{"formula": "TlBiSe2", "sg": "R-3m", "xc": "optB88-vdW", "mean atomic volume [Å³/atom]": 31.0}
{"formula": "AuCu3-type YIn3", "expt.": "volume 24.33 Å³/atom (diffraction)", "xc": "LDA", "mean atomic volume [Å³/atom]": 23.0}
{"formula": "Ba3MgS4", "sg": "#221", "xc": "PBEsol", "mean atomic volume [Å³/atom]": 29.1}
{"formula": "HfTiN2", "sg": "R-3m", "xc": "r2SCAN", "mean atomic volume [Å³/atom]": 10.6}
{"formula": "LaIrSi3", "sg": "#107", "expt.": "volume 17.99 Å³/atom (diffraction)", "xc": "MACE-MPA-0 (machine-learned potential)", "mean atomic volume [Å³/atom]": 18.3}
{"formula": "D022 VAl3", "sg": "#139", "case": "+4.5% uniaxial strain along [110]", "xc": "r²SCAN+D3(BJ)-ATM", "mean atomic volume [Å³/atom]": 14.8}
{"formula": "CuAl3", "sg": "I4/mmm", "xc": "PBEsol", "mean atomic volume [Å³/atom]": 14.7}
{"formula": "In2GaN3", "sg": "#119", "xc": "PET-OMAD-S (machine-learned potential)", "mean atomic volume [Å³/atom]": 14.0}
{"formula": "rock salt SrS", "expt.": "volume 27.14 Å³/atom (diffraction)", "xc": "PBE+D3(BJ)", "mean atomic volume [Å³/atom]": 26.8}
{"formula": "NaCl-type SrO", "expt.": "volume 14.99 Å³/atom (diffraction)", "xc": "PBE", "mean atomic volume [Å³/atom]": 17.6}
{"formula": "4H-Ag", "expt.": "volume 18.04 Å³/atom (diffraction)", "xc": "PBEsol", "mean atomic volume [Å³/atom]": 16.7}
{"formula": "A15 V3Si", "case": "at 3 GPa", "expt.": "V3Si (Pm-3n) at ambient pressure: volume 13.03 Å³/atom (diffraction)", "xc": "PBEsol", "mean atomic volume [Å³/atom]": 12.4}
{"formula": "fcc Ti", "expt.": "Ti (P63/mmc): volume 17.66 Å³/atom (diffraction)", "xc": "PBE", "mean atomic volume [Å³/atom]": 17.3}
{"formula": "perovskite-type LaRh3B", "expt.": "volume 15.42 Å³/atom (diffraction)", "xc": "PET-OMAD-S (machine-learned potential)", "mean atomic volume [Å³/atom]": 15.2}
{"formula": "ordered Sn0.5Ge0.5Se2", "sg": "#82", "xc": "LDA", "mean atomic volume [Å³/atom]": 26.6}
{"formula": "RuNi", "sg": "R-3m", "xc": "RPBE", "mean atomic volume [Å³/atom]": 12.8}
{"formula": "TiN", "expt.": "volume 9.49 Å³/atom (diffraction)", "xc": "PBE", "mean atomic volume [Å³/atom]": 9.6}
{"formula": "NbVSi", "sg": "#156", "xc": "PBE", "mean atomic volume [Å³/atom]": 16.1}
{"formula": "HfTiN", "sg": "#31", "xc": "PET-OMat-S (machine-learned potential)", "mean atomic volume [Å³/atom]": 14.0}
{"formula": "NaYS2", "sg": "#166", "case": "at 2 GPa", "expt.": "NaYS2 (R-3m) at ambient pressure: volume 22.49 Å³/atom (302 K, diffraction)", "xc": "LDA", "mean atomic volume [Å³/atom]": 20.5}
{"formula": "TaPt2Ga", "sg": "Fm-3m", "xc": "PBEsol", "mean atomic volume [Å³/atom]": 15.8}
{"formula": "WSiAs", "sg": "#129", "xc": "PET-OMAD-S (machine-learned potential)", "mean atomic volume [Å³/atom]": 15.1}
{"formula": "Be", "sg": "P63/mmc", "case": "at 5 GPa", "expt.": "Be (P63/mmc) at ambient pressure: volume 8.11 Å³/atom (diffraction)", "xc": "r2SCAN", "mean atomic volume [Å³/atom]": 7.6}
{"formula": "CaCN2", "sg": "R-3m", "expt.": "volume 14.54 Å³/atom (diffraction)", "xc": "PBEsol", "mean atomic volume [Å³/atom]": 14.3}